First-principles data

## Li₃PTeSe₃ [Cm], (100) biaxial strain, ε = +1.5%
rev-vdW-DF2 results
calculated band gap Eg: 1.53 eV

## Mg2BeZnS4 [R3m]
PBEsol results
elastic constant C13: 43.50 GPa
elastic constant C33: 138.9 GPa
elastic constant C44: 16.91 GPa
Poisson's ratio from the Hill-averaged bulk and shear moduli: 0.343
isotropic aggregate VP: 6.144 km/s
S-wave velocity of the polycrystalline material: 3.004 km/s

## Au₄Ag₃ [I4/mmm]
SevenNet-l3i5 (machine-learned potential) results
shear modulus (VRH average): 16.90 GPa
isotropic Young's modulus in the Voigt–Reuss–Hill (VRH) scheme: 48.38 GPa
elastic constant C11: 153.6 GPa
elastic constant C12: 98.96 GPa
elastic constant C13: 106.4 GPa
elastic constant C33: 127.3 GPa

## Zn₂Sn₂P₃Sb [C2]
SG4 results
average volume per atom: 24.1 Å³ per atom

## TiO₂ [Pmmn]
HSE06 results
calculated band gap Eg: 4.76 eV
measured: TiO2 (TiO2(B)): band gap = 3.0 eV (n-type)

## RaCaPd2O6 [P3m1]
r2SCAN+D3(BJ) results
remark: without LO-TO splitting
highest-frequency Γ mode without LO–TO splitting: 636 cm^-1

## CsCuSe [Cmcm], ε_[100] = -2.4%, uniaxial
MACE-MPA-0+D3(BJ) (machine-learned potential) results
strain-induced change in total energy: 1.040 meV per atom
uniaxial stress (tension positive): -0.402 GPa

## Bi₂PbSnO₆ [R3̄]
PBEsol results
heat of formation: -1.30 eV atom⁻¹

## cooperite (PtS)
LDA results
average volume per atom: 18.1 Å³ per atom
measured: volume = 18.36 Å³/atom (diffraction)

## IF5 [Cmc21]
LDA results
average volume per atom: 14.0 Å³ per atom
measured: IF5 (C2/c): volume = 15.91 Å³/atom (diffraction)

## CaAuSb [P63mc]
r2SCAN results
lowest zone-centre optic mode frequency (negative when imaginary): 46.12 cm^-1

## BaMg₂As₂O₈ [R3̄], at 3 GPa
r2SCAN results
remark: without LO-TO splitting
highest-frequency Γ mode without LO–TO splitting: 920 cm^-1